DFT results

Formula  Space group  Case  Method  Remark  Result  measured
TaNb2Si6  C222  (001) surface, 13.1 Å film  WC  -  work function 3.98 eV  -
FeMnSn4(100)  I422  6.5 Å thin film  HISS  doubtful  work function 4.36 eV  -
CaAuZn3  C2/c  In substituting for Au, 1 in 6  r²SCAN  -  density of states within about 0.4 eV of the Fermi level 0.429 states/eV per atom  -
GaGe2Ni2  Pmmn  -  GGA-PBEsol  -  lowest optical phonon at the zone centre (negative if imaginary) 59.56 cm⁻¹  -
Sr3V2O8  R-3m  S substituting for O (5-fold site), 1 in 32  HISS  -  calculated widest gap near the Fermi level 5.114 eV; calculated gap between filled and empty levels 5.114 eV  undoped Sr3V2O8 (R-3m): optical gap = 3.75 eV (powder, diffuse reflectance edge)
HgS3SeZn3  R3m  -  r²SCAN  -  hole mass (harmonic mean over directions) 0.390 m_e  -
AgCu2  I4/mmm  -  BEEF-vdW  -  density of states within about 0.2 eV of the Fermi level 0.279 states/eV per atom; mean Fermi velocity 10.60 10⁵ m/s  -
Mg3Y2LuIr2Au  Amm2  -  PET-MAD-S 1.6 (machine-learned potential)  -  bulk modulus 89 GPa  -
Cs5AgBr4  I4/mmm  (110) surface, 3.6 Å film  r²SCAN  -  ionization energy 3.63 eV  -
CaZn2Bi2  P-3m1  (10-11) surface, 10.4 Å film  r2SCAN+SOC  -  surface energy 0.29 J/m²  -
Hf3N8VZr4  R-3m  neutral vanadium-on-zirconium antisite (site 2 of 2), 32-atom cell, chemical potentials of the pure elements  r²SCAN  doubtful  formation energy 1.12 eV  -
Rh2SrZn2(100)  I4/mmm  6.4 Å thin film  HSE  doubtful: it includes the strain energy of another functional's geometry  surface energy 1.17 J/m²  -
Ca3Ga3GePd2(10-10)  P-62m  18.8 Å thin film  HSE  -  calculated band gap 0.00 eV  -
HfPtS3Se  Pm  sheet, 2 layers  HSE06+D3  -  electron effective mass 0.37 electron masses  -
Mg2ZrIr3  Cmmm  -  PET-OMAD-S (machine-learned potential)  -  shear modulus (Hill average) 89.16 GPa; Young's modulus (Hill average) 227.7 GPa; Poisson's ratio (Hill average) 0.277; longitudinal speed of sound in a polycrystal 4.756 km/s; transverse speed of sound in a polycrystal 2.641 km/s; elastic Debye temperature 351.2 K  -
Sn3GeSi2  Cm  (010) surface, 4.2 Å film, hydrogen-capped  r²SCAN  -  ionization energy 5.06 eV  -
CdMg2Se4Zn  Cm  -  MACE-MPA-0 (machine-learned potential)  without LO-TO splitting  highest zone-center phonon 273 cm⁻¹  -
Al4AsBiP2  I-4  -  WC  -  hole mass (harmonic mean over directions) 0.231 m_e; energy of mixing from Al2PBi and Al2PAs in the I-42d structure 23.00 meV/atom  -
CaGa6Pd4  P-6m2  -  r²SCAN  -  volume 17.0 Å³ per atom  -
Ir3Si  I4/mcm  Ge_{Si}, Ge doping level: 12.5%  HISS  -  density of states within about 0.4 eV of the Fermi level 0.343 states/eV per atom  -
MoNbS10Ta3  Cm  Cl_{S} (site 7 of 10), 1/30 substitution  rVV10  -  substitution energy -0.58 eV  -
Zr2Ge  I4/mcm  -  MACE-MPA-0 (machine-learned potential)  -  formation energy -0.74 eV per atom  -
YIr2B2  Fddd  -  HSE12  -  density of states within about 0.2 eV of the Fermi level 0.288 states/eV per atom  -
ordered NbAs0.375P0.625  Cmm2  V_{P}^0 (site 2 of 3), 32-atom cell, chemical potentials of the pure elements  GGA-PBEsol  -  formation energy 4.59 eV  -
Ca4Mg(110)  P-42_1c  19.9 Å thin film  PET-OMat-S (machine-learned potential)  -  surface energy 0.39 J/m²  -
Pd9TeY2  P4/mmm  In_{Pd} (site 2 of 4), 1/36 substitution  GGA-PBEsol  -  density of states within about 0.4 eV of the Fermi level 0.427 states/eV per atom  -
AgSi2SrZn  I-4m2  Li_{Zn}, 1/5 substitution  HSEsol  -  density of states within about 0.4 eV of the Fermi level 0.206 states/eV per atom  -
Y3InO  P63/mmc  La substituting for Y, 8.33% La  LDA  -  density of states within about 0.4 eV of the Fermi level 0.829 states/eV per atom  -
IrRhNi2Al4  P4/mmm  -  N12  -  density of states within about 0.2 eV of the Fermi level 0.399 states/eV per atom  -
Au2GaY3  P4/mmm  -  GGA-PBEsol  -  lowest optical phonon at the zone centre (negative if imaginary) 47.50 cm⁻¹  -
Hf2RhRu  Fm-3m  Pd_{Rh}, 1/8 substitution  r²SCAN  -  lattice constant a 6.491 Å; mean distance from the doped site to its 8 nearest neighbours 2.819 Å; change in volume per atom 0.350 %  -
Rh2PtIn  P4/mmm  neutral Rh-on-In antisite, 32-atom cell  r2SCAN+SOC  -  density of states within about 0.4 eV of the Fermi level 0.903 states/eV per atom  -